- intermetallic Co2AgAl (P-6m2, #187), (11-20) face, thickness t = 5.3 Å: DFT-HSE06 magnetic moment 0.96 μB/atom
- NaTiAlTaO6 (R3, #146): PBEsol+SOC magnetic moment 0.10 μB/atom
- intermetallic Fe5PtPd3Ni (P4mm, #99), (110) face, thickness t = 7.5 Å: DFT-HSE06 magnetic moment 1.86 μB/atom
- Fe4Al3, (001) film, about 10 Å thick ({100} on the underlying cubic axes): HISS magnetic moment 1.49 μB/atom
- K2V2H3FCl4 (Fmmm, #69): N12 magnetic moment 0.33 μB/atom
- ilmenite NiTiO3 (R-3): r2SCAN+rVV10 (remark: not the ground state) magnetic moment 0.40 μB/atom; vs experimental value: saturation moment per atom = 0.446 μB (in a saturating field, 1.5 K, pulsed-field magnetisation)
- vanadium iron antimonide VFeSb (P6_3/mmc, #194), (10-10) face, thickness t = 11.3 Å: DFT-PBEsol (remark: doubtful) magnetic moment 0.08 μB/atom
- NaNpCO5 (Pmn2_1, #31), (100) face, thickness t = 7.3 Å: HISS magnetic moment 0.25 μB/atom
- intermetallic Ni8CuAu (C2/m, #12): DFT-HSE06 (remark: doubtful: the cell isn't fully relaxed) magnetic moment 0.74 μB/atom
- VCrPt2 (P4/mmm): DFT-PBEsol (remark: doubtful) magnetic moment 0.27 μB/atom
- ordered NpAs0.25P0.75 (Im-3m, #229): LDA (VWN) magnetic moment 1.87 μB/atom
- platinum iron oxide PtFeO2 (R-3m, #166): DFT-PBEsol magnetic moment 0.23 μB/atom
- RuNi3Cu2 (P3m1), (11-20) surface, 5.1 Å film: DFT-r2SCAN magnetic moment 0.60 μB/atom
- strontium rhodium copper oxide Sr2RhCuO6, (100) surface slab, ≈10-Å-thick layer: DFT (LDA) magnetic moment 0.18 μB/atom
- potassium praseodymium oxide KPrO2 (R-3m, #166), (11-20) face, thickness t = 3.6 Å: DFT-r2SCAN magnetic moment 0.50 μB/atom
- intermetallic CoPt5 (Cmmm, #65): BEEF-vdW magnetic moment 0.59 μB/atom
- MnFe3PtPd, (110) film, about 8 Å thick (on the ordered crystal's own axes), with Ni for the outermost Mn: DFT-r2SCAN magnetic moment 2.07 μB/atom
- intermetallic CoPt, (001) surface slab, ~7 Å thick, outermost Pt replaced by Ni: DFT-HSE06 magnetic moment 1.45 μB/atom
- Co2Pt2Cu (Imm2), (110) surface, 8.5 Å film: DFT-r2SCAN magnetic moment 0.93 μB/atom
- hexagonal TbH3O3, (0001) face, thickness t = 3.5 Å: DFT-r2SCAN magnetic moment 0.86 μB/atom
- cesium rhodium nickel sulfide Cs2Rh2NiS4, (110) surface slab, slab thickness of about 8 Å, indexed in the ordered cell, S atoms nearest the surface replaced with O: DFT-HSE06 magnetic moment 0.12 μB/atom
- uranium bismuth telluride UBiTe (P4/nmm, #129): DFT-r2SCAN magnetic moment 0.93 μB/atom; vs experimental value: saturation moment per atom = 0.7333 μB (single crystal, along c, 2 K, VSM magnetisation against field)
- silver cobalt chloride AgCoCl3 (Cmc2_1, #36), free-standing 2D crystal, 2 ML: rVV10 (remark: not the ground state) magnetic moment 0.60 μB/atom
- VIr2Te4Se2 (Cm, #8): N12 magnetic moment 0.16 μB/atom
- ScVP2O8 (C2/m, #12): revPBE0 magnetic moment 0.17 μB/atom
- Hf2ZrV2Se10 (C2/m), sheet, 2 layers: DFT (LDA) magnetic moment 0.15 μB/atom
- strontium vanadium molybdenum oxide SrV2MoO8 (C2/m, #12): DFT-HSE06 magnetic moment 0.17 μB/atom
- intermetallic Fe3Ir (Pmmn, #59), (100) face, thickness t = 6.0 Å: DFT-HSE06 magnetic moment 2.55 μB/atom
- RbCrSe2 (R-3m): mBEEF magnetic moment 0.75 μB/atom
- hafnium titanium vanadium oxide HfTiV2O8 (Cmmm, #65): DFT-HSE06 magnetic moment 0.17 μB/atom
- intermetallic Nb2Fe (I4/mmm, #139), (100) face, thickness t = 6.2 Å: N12 magnetic moment 0.45 μB/atom
- titanium chromium nitride Ti4CrN5 (I4/mmm, #139): DFT-PBEsol (remark: not the ground state) magnetic moment 0.22 μB/atom